Computed values

Task: estimate the r2SCAN meta-GGA result for Co5Al2Cu [P3m1, No. 156].
Answer: net magnetization 0.98 μB per atom

Q: What does DFT (PBEsol) give for In3ScN4 [Pm] (on the lattice of In3AlN4)?
A: The Debye temperature (elastic) is 354.4 K.

Task: estimate the DFT (PBEsol) result for MnFeTe2 [P-3m1, No. 164] (remark: doubtful).
Answer: electronic density of states near the Fermi level (within about 0.2 eV) 0.575 states/eV per atom and degree of spin polarisation around E_F 7.90 %

Task: estimate the DFT (PBEsol) result for alpha-quartz SiO2 [P3221] (remark: doubtful: the cell is unstable against strain in DFT).
Answer: shear modulus (VRH average) 39.51 GPa, E_Hill 81.95 GPa, elastic stiffness c11 74.94 GPa, elastic stiffness c12 2.86 GPa, elastic stiffness c13 5.68 GPa and elastic stiffness c33 88.44 GPa
As measured, it has a shear modulus of 44.1 GPa (single crystal, Hill average of measured single-crystal constants), a Young's modulus of 95.6 GPa (single crystal, Hill average of measured single-crystal constants), a C11 of 85.1 GPa (quartz, single crystal, 293 K), a C12 of 7.09 GPa (α-quartz, single crystal, 293 K, ultrasonic), a C13 of 11.66 GPa (α-quartz, single crystal, 298 K, isothermal, constant electric field) and a C33 of 105.75 GPa (α-quartz, single crystal, constant electric field).

Task: estimate the r2SCAN meta-GGA result for fluorite-type LuH2 [Fm-3m] (remark: without LO-TO splitting).
Answer: ω_max(Γ) 1226 cm-1
As measured, it has a highest zone-centre phonon of 1200 cm⁻¹ (powder, Raman spectroscopy).

Task: estimate the PET-OMat-S (machine-learned potential) result for Hf3Ti2NbN6 [Amm2].
Answer: lowest zone-center optical phonon frequency (negative if imaginary) 94.39 cm-1

Q: What does PBE+U give for AgBiMn2O6 [Cmmm, No. 65]?
A: The net magnetization is 0.60 μB per atom.

Task: estimate the rev-vdW-DF2 result for CdGeS3 [R3m] (remark: doubtful: it relaxed to a cell whose proportions differ from the given one's by over 8%).
Answer: ΔH_f -0.32 eV/atom

Q: What does DFT (PBE) give for LaPd2Si2 [I4/mmm, No. 139]?
A: The electronic density of states near the Fermi level (within about 0.2 eV) is 0.518 states/eV per atom, the orientationally averaged unscreened plasma frequency is 5.020 eV, the ħω_p,ab is 4.348 eV, the Drude plasma frequency for light polarized along c is 6.149 eV, the bulk resistivity × MFP, directional mean is 12.20 10⁻¹⁶ Ω m² and the basal-plane resistivity scaling figure of merit (ρ_0λ) is 15.60 10⁻¹⁶ Ω m².

Q: What does MACE-MPA-0+D3(BJ) (machine-learned potential) give for Sn2Ge3SiN8 [C2]?
A: The bulk modulus is 177 GPa.

Q: What does DFT (PBEsol) give for beta-MnO2 [P42/mnm] (+2.4% biaxial strain in the (001) plane, other dimensions held)?
A: The net magnetization is 0.00 μB per atom.

Q: What does DFT (PBEsol) give for CoRuGeSi [P4mm, No. 99] (-3% biaxial strain parallel to (110))?
A: The electronic density of states near the Fermi level (within about 0.2 eV) is 0.721 states/eV per atom, the avg. Fermi velocity v_F is 2.293 10⁵ m/s, the energy difference ΔE with respect to the unstrained lattice is 34.69 meV atom⁻¹ and the mean in-plane stress σ_∥ (positive = tensile) is -15.25 GPa.

Q: What does DFT (PBEsol) give for ScBN2 [R3m, No. 160]?
A: The mass density is 3.545 g/cm3, the ⟨d_NN⟩ is 1.700 angstrom, the lattice constant a is 2.973 angstrom, the unit cell dimension c is 15.39 angstrom and the avg. NN distance at the Sc site (4 neighbors) is 2.013 angstrom.

Task: estimate the RPBE result for BaSrAs4O12 [P2/m].
Answer: conduction-band effective mass 0.48 m_0

Q: What does SevenNet-l3i5+D3(BJ) (machine-learned potential) give for tetragonal LaOBiS2?
A: The mean atomic volume is 22.4 Å3/atom.

Task: estimate the SevenNet-0 (machine-learned potential) result for hexagonal close-packed Ni.
Answer: mean atomic volume 10.8 Å3/atom
Experimentally, Ni (Fm-3m) has a volume of 10.94 Å³/atom (293 K, diffraction).

Task: estimate the DFT (PBEsol) result for Ga5BAs6 [P3m1] (+3% biaxial strain in the (10-10) plane).
Answer: unit cell dimension c 19.88 angstrom, mass density 5.005 g/cm3, ⟨d_NN⟩ 2.373 angstrom, shortest B–neighbor distance in the first coordination shell 2.094 angstrom, longest B–X distance (X = first-shell neighbor) 2.094 angstrom and lattice strain Δd/d_0 of the (10-10) planes -1.834 %

Q: What does DFT (PBE) give for LiVOS [P3m1, No. 156] (remark: doubtful)?
A: The electronic density of states near the Fermi level (within about 0.2 eV) is 0.298 states/eV per atom.

Task: estimate the rigid-ion Morse (force field) result for ringwoodite (Mg2SiO4).
Answer: mean atomic volume 9.7 Å3/atom
Measurements on it find a volume of 9.36 Å³/atom (diffraction).

Task: estimate the DFT (PBEsol) result for BiRuO3 [R3c, No. 161] (uniaxial [0001] strain of -1.5%).
Answer: mean atomic volume 11.7 Å3/atom

Q: What does GW (G0W0 from PBE) give for In2GaAlS6 [P-6m2, No. 187]?
A: The calculated band gap is 0.89 eV.

Task: estimate the DFT (PBE) result for L10 PtZn (+2% biaxial strain parallel to (001)).
Answer: lowest zone-center optical phonon frequency (negative if imaginary) 152.8 cm-1

Q: What does r2SCAN meta-GGA give for ZrTi6PtSi8 [Pm, No. 6] (at p = 2.5 GPa)?
A: The lattice constant a is 5.000 angstrom, the unit-cell parameter b is 3.672 angstrom, the unit cell dimension c is 12.98 angstrom, the mass density is 5.560 g/cm3, the ⟨d_NN⟩ is 2.480 angstrom and the shortest Pt–neighbor distance in the first coordination shell is 2.461 angstrom.

Task: estimate the r2SCANh result for HgCdSeTe [Pm, No. 6] (remark: doubtful: it includes the strain energy of another functional's geometry).
Answer: energy relative to the ordered Pmm2 structure -0.688 meV atom⁻¹